Simulation summary

According to HISS+SOC, the (100) surface of Pb2HgS3 [C2/m] (12.0 Å film) has a computed VBM–CBM gap of 1.87 eV.
At the BLYP+U level, the Sb_Al defect in 3C-AlN (1 in every 27 substituted) shows a computed widest band gap in the vicinity of the Fermi level of 2.614 eV and a computed gap between the highest occupied and lowest unoccupied levels of 0.150 eV. When undoped AlN (zincblende, F-43m) is measured, the band gap is 5.4 eV (298 K).
According to HISS, Cu3Nb2O8 [P-1] (remark: not the ground state) has a computed gap between the highest occupied and lowest unoccupied levels of 3.903 eV and a largest on-site spin moment of 0.793 μB. Experimentally, it has an ordered moment of 0.69 μB (triclinic, polar helicoidal magnetic phase, powder, for Cu, 1.6 K).
According to vdW-DF, Mg2Cd3AgCu2 [C222] has an average DOS within approximately ±0.4 eV of the Fermi level of 0.267 states/eV per atom.
At the LDA level, Hf3CdHg2Ga6 [C2/m] shows an average DOS within approximately ±0.4 eV of the Fermi level of 0.343 states/eV per atom.
According to LDA, the Vac_Ga[0] defect (site 3 of 6) in Ga6NAs4Sb [Cm] (calculated in a cell of 36 atoms) has an average DOS within approximately ±0.4 eV of the Fermi level of 0.137 states/eV per atom.
At the MACE-MPA-0 (machine-learned potential) level, the Hf4AlC2Se (11-20) surface [P-6m2] (5.0-Å-thick slab) shows a surface formation energy of 1.93 J/m^2.
According to r2SCAN, Fe5Ga [C2/m] has an average distance d_avg from Fe to the 12 nearest atoms of 2.616 Å.
At the PBEsol level, NiZnAl4 [I41/amd] (remark: without LO-TO splitting) shows a maximum zone-center phonon frequency (no LO-TO splitting) of 338 1/cm.
According to optB88-vdW, the LaYGa2 (110) surface [P4/mmm] (5.1-Å-thick slab) (remark: doubtful: it includes the strain energy of another functional's geometry) has a surface formation energy of 1.03 J/m^2.
According to vdW-DF, Hf6Sb2As [P-62m] has an average DOS within approximately ±0.2 eV of the Fermi level of 0.818 states/eV per atom.
At the r2SCAN level, a neutral H interstitial in Sn4Ge2S3Te3 [Pm] (24-atom cell) shows a maximum host-atom displacement of 0.574 Å.
According to B3LYP, Ga2Al3BSb2As4 [Cm] (remark: doubtful: it includes the strain energy of another functional's geometry) has an E_mix (ref. Ga2Al3BAs6 and Ga2Al3BSb6, both Cm) of 51.92 meV/atom.
At the r2SCAN level, Co substituting for Pt in Zr2Pt2AlBi [Fdd2] (1 in 8) shows an a of 8.961 Å, a b of 8.953 Å, a cell length c of 12.65 Å, a ⟨d⟩ from the doped site to its 8 NNs of 2.655 Å and an atomic volume change ΔΩ/Ω0 of -1.467 %.
At the N12 level, the Zn_Al defect in Fe7Al [I4/mmm] (1 in every 4 substituted) (remark: doubtful: it includes the strain energy of another functional's geometry) shows a substitution energy E_sub of 1.22 eV.
According to r2SCAN+D3(BJ), ScCl [R-3m] has an average DOS within approximately ±0.2 eV of the Fermi level of 1.620 states/eV per atom and a Fermi velocity averaged over the Fermi surface of 1.110 10⁵ m/s.